When Sn3S3Se2Te (P3m1) is calculated with HSE06+D3(BJ) (remark: doubtful: it includes the strain energy of another functional's geometry), the enthalpy of formation is -0.42 eV atom⁻¹.

When Sr2STe (P4/nmm) is calculated with PBEsol, the directional harmonic mean hole mass ⟨1/mh*⟩⁻¹ is 0.686 m0.

When TiSnTaSe6 (P3m1) is calculated with LDA, the enthalpy of formation is -0.73 eV atom⁻¹.

When ZrNb2Mn (P4/mmm) is calculated with SevenNet-l3i5 (machine-learned potential), the wavenumber of the lowest-lying optical phonon at the Brillouin zone centre (negative if imaginary) is 91.91 cm^-1.

When MgV2O5 (Cmcm) (+2.25% shear deformation between [001] and [100]) is calculated with HSE06, the highest spin moment of any atom is 1.030 μB.

When Ta5Mo2 (R-3m) is calculated with HSE06, the electronic DOS in a window of about ±0.2 eV centered on the Fermi energy is 0.726 states/eV per atom.

When Ca2CrAs3 (P-1) is calculated with r2SCAN, the wavenumber of the lowest-lying optical phonon at the Brillouin zone centre (negative if imaginary) is 62.82 cm^-1.

When In6MoO12 (R-3) is calculated with GW (G₀W₀@HSE06), the calculated minimum direct band gap is 4.107 eV.

We ran PBEsol on Li2TlCl5 (I4mm) (remark: without LO-TO splitting) and found that its highest Γ-point phonon frequency is 334 cm^-1.

When LaPt2Zn3 (P6/mmm) is calculated with PET-OMat-S (machine-learned potential), the wavenumber of the lowest-lying optical phonon at the Brillouin zone centre (negative if imaginary) is 78.86 cm^-1.

We ran r²SCAN+rVV10 on C18H16S2 (P21/c) (at 3 GPa) and found that its volume is 8.4 Å³ per atom. In experiments on C18H16S2 (P21/c) at ambient pressure, the volume is 10.58 Å³/atom (300 K, diffraction).

We ran PET-OMat-S (machine-learned potential) on MgGa2S2Se2 (P1) and found that its bulk modulus K is 35 GPa.